Computed values

| formula | symmetry | case | method | remark | result | measured |
|---|---|---|---|---|---|---|
| CaWO$_{4}$ (calcium tungstate) | #88 | - | r2SCAN's harmonic phonons | - | band-gap ZPR (fixed lattice, r2SCAN phonons) -689 meV; electron–phonon band gap shift at 300 K from r2SCAN phonons, excluding thermal expansion -850 meV | - |
| Al$_{2}$SbP | #122 | - | r²SCAN | - | atomic volume 24.5 Å³/atom | - |
| tetragonal Nd5AgSe8(100) | I-4 | - | r2SCAN+rVV10 | - | specific surface energy 0.93 J/m2 | - |
| Sb$_{2}$TeS$_{2}$ | #62 | - | r2SCAN+rVV10 | - | E$_{f}$ -0.22 eV/atom | - |
| PbNb$_{2}$O$_{6}$ (lead metaniobate) | #15 | - | HSE06 | - | atomic volume 13.2 Å³/atom | PbNb2O6 (R3m): volume 13.62 Å³/atom (diffraction) |
| WMn$_{7}$Li$_{16}$Te$_{8}$O$_{48}$ | #1 | - | r2SCAN+U | - | maximum atomic magnetic moment μ$_{max}$ 3.30 μ_B; μ_0M_s 0.35 T; lowest energy among non-FM spin configurations, referenced to FM 2 meV per magnetic atom | - |
| GaTa$_{2}$N | #194 | Al as a dilute alloying solute | r²SCAN | - | ΔH$_{sol}$(Al on N site) 5.07 eV; enthalpy of solution of Al substituting for N at the solubility limit 6.16 eV; Al_N defect relaxation volume ΔV$_{rel}$ 13.6 Å^3 | - |
| ZnNi$_{2}$Ce$_{2}$ | #71 | - | r²SCAN | - | G 21 GPa; Young's modulus (Y) 57 GPa | - |
| Tb4AgGa12 | Im-3m | (111) surface | RPBE | - | RPBE molecular adsorption energy of N$_{2}$ -0.27 eV | - |
| Ta$_{2}$Zn$_{3}$O$_{8}$ | #15 | - | r2SCAN+rVV10 | - | E$_{f}$ -2.47 eV/atom | - |
| GaIr$_{2}$Ge$_{2}$(0001) | #164 | - | r²SCAN | - | specific surface energy 0.93 J/m2 | - |
| sulvanite-type copper tantalum sulfide(100) | - | - | r²SCAN | - | IP 4.77 eV | - |
| Ni$_{4}$HfP$_{2}$(201) | #136 | no spin | r²SCAN | - | workfunction 4.54 eV | - |
| Ca$_{2}$PF | #59 | - | HSE06 | - | calculated E$_{g}$ 1.89 eV | - |
| GeAs$_{2}$Te$_{4}$ | #166 | - | r²SCAN | - | calculated E$_{g}$ (direct) 0.41 eV | - |
| AlPt$_{2}$La | #62 | - | r²SCAN | - | atomic volume 20.8 Å³/atom | - |
| NbFeAl | Cmcm | - | r²SCAN | - | atomic volume 14.5 Å³/atom | - |
| In4Sb2S9 | P21/m | - | r2SCAN+rVV10 | - | G 20 GPa; Young's modulus (Y) 49 GPa | - |
| MoSn$_{3}$Cu$_{8}$Se$_{4}$S$_{8}$ | #8 | - | r²SCAN | the magnetic order is undecided | net magnetic moment μ 0.08 μ_B/atom | - |
| monoclinic magnesium tungstate | - | - | r2SCAN+rVV10 | - | atomic volume 10.8 Å³/atom | volume 10.98 Å³/atom (diffraction) |
| Fe2Zn3 | I4/mmm | (001) surface | RPBE | - | H adsorption energy (RPBE) 0.25 eV | - |
| HfMo$_{2}$O$_{8}$ (hafnium molybdate) | #12 | - | G0W0 with spin-orbit coupling | - | calculated E$_{g}$ 5.05 eV | - |
| CuMn$_{3}$Nd$_{2}$Ge$_{4}$ | #115 | - | r²SCAN | - | G 57 GPa; Young's modulus (Y) 140 GPa | - |
| S$_{8}$O (octasulfur monoxide) | #29 | chlorine in an interstitial position | the study of a defect in DD-RSH-CAM (with r2SCAN+rVV10's lattice and size correction) | - | E$_{C}$ − E$_{D}$ (DD-RSH-CAM) 2.73 eV; DD-RSH-CAM acceptor transition level of the defect relative to the valence band maximum 1.95 eV; deepest defect level from the nearest band edge (DD-RSH-CAM) 1.95 eV | - |